Simulation summary

Ni$_2$Si in Fm$\bar{3}$m
functional: RPBE
remark: doubtful
N(E) within ~0.4 eV of E$_F$: 0.552 states/eV per atom

NbMo in Cmmm, (100) face, film thickness 8.1 Å
functional: PET-OMAD-S (machine-learned potential)
γ$_{surf}$: 3.11 J/m^2

Bi2Sb2S3Te3 in Cm, (010) surface, 6.2 Å film
functional: HSE06 hybrid DFT
remark: doubtful: the cell's symmetry or starting geometry may have kept it from a lower structure
calculated min. direct gap: 0.675 eV

ZrCuSiAs in P4/nmm, under +2% of biaxial strain in the (001) plane (on the ordered crystal's own axes)
functional: DFT (PBE)
N(E) within ~0.4 eV of E$_F$: 0.202 states/eV per atom

Hg2As3I in C2/c
functional: DFT (PBE)
enthalpy of formation: -0.11 eV per atom

HfTaSi$_2$ in R$\bar{3}$m, neutral silicon monovacancy, supercell of 28 atoms
functional: DFT (PBEsol)
mean outward NN displacement Δr around the defect: 0.015 angstrom
maximum atomic displacement in the host lattice: 0.049 angstrom

beta-quartz BeF$_2$, (10$\bar{1}$1) face, film thickness 10.0 Å
functional: PBE+D3(BJ)
electron affinity (EA): 2.54 eV

CaNi$_2$Si in P6$_3$/mmc, (10$\bar{1}$0) face, film thickness 3.4 Å
functional: DFT (PBE)
remark: doubtful: the k-mesh, or the interpolation on it, may be too coarse
N(E) within ~0.2 eV of E$_F$: 0.769 states/eV per atom

orthorhombic PtSi, (100) face, film thickness 8.4 Å
functional: DFT (PBE)
remark: doubtful: it includes the strain energy of another functional's geometry
γ$_{surf}$: 1.53 J/m^2

MnBi2Se2Te2 in R3m, sheet, 2 layers
functional: r2SCAN+rVV10
remark: doubtful
ionization potential (IP): 4.32 eV

wurtzite CdS in P63mc, (11-20) surface, 8.4 Å film
functional: HSE06@PBE
calculated E$_g$: 2.69 eV
lab value: bulk CdS (wurtzite, P63mc): band gap 2.42 eV (at Γ)

BaAu$_2$PbO$_4$ in C2/m
functional: revPBE
calculated E$_g$: 0.00 eV

ordered W$_{0.5}$Mo$_{0.5}$O$_3$ in P4cc, vanadium dopant on a tungsten site, 1-in-4 replacement
functional: PBE+U
remark: doubtful: the moment doesn't fit the electron count, so bands are partly filled on this k-mesh
cell spin magnetic moment: 0.643 Bohr magnetons
maximum site-projected spin moment: 0.105 Bohr magnetons

Mn2AsPS6, sheet
functional: BLYP
remark: doubtful
electron affinity (EA): 4.45 eV

TiWN in P3m1, neutral tungsten monovacancy, supercell of 27 atoms
functional: r2SCAN meta-GGA
N(E) within ~0.4 eV of E$_F$: 0.422 states/eV per atom

ordered Si$_{0.5}$Ge$_{0.5}$ in P1, neutral germanium monovacancy (site 1 of 6), Si-rich limit, 24-atom supercell
functional: DFT-LDA
remark: doubtful: it includes the strain energy of another functional's geometry
formation energy: 3.06 eV

TaMoN$_2$ in P$\bar{3}$m1, carbon dopant on a nitrogen site, 25% C doping
functional: RPBE
N(E) within ~0.4 eV of E$_F$: 0.327 states/eV per atom

NaLiC2 in Imm2, (100) surface, 6.1 Å film
functional: DFT (PBE)
ionization potential (IP): 5.02 eV

MgTaNbO$_6$ in P4$_2$nm, (100) face, film thickness 9.5 Å
functional: HSE06@PBE
calculated min. direct gap: 4.830 eV

SnSi$_5$ in P$\bar{3}$m1, neutral silicon monovacancy (site 5 of 5), Si-rich limit, 36-atom supercell
functional: PET-MAD-S 1.6 (machine-learned potential)
formation energy: 1.26 eV

NbWO4 in P-421m, (100) surface, 4.9 Å film
functional: DFT (PBEsol)
WF: 4.61 eV

TiSn$_2$Se$_6$ in P$\bar{3}$m1, neutral titanium monovacancy, 36-site supercell, all Δμ = 0 relative to the elemental phases
functional: PBE+D3(BJ)
formation energy: 4.68 eV

rock-salt LaS in Fm$\bar{3}$m
functional: PET-MAD-S 1.6 (machine-learned potential)
average volume per atom: 25.6 Å^3/atom
lab value: volume 25.08 Å³/atom (diffraction)

Ni$_2$Cu$_5$ in C2/m, (100) face, film thickness 7.9 Å
functional: DFT (PBE)
γ$_{surf}$: 1.86 J/m^2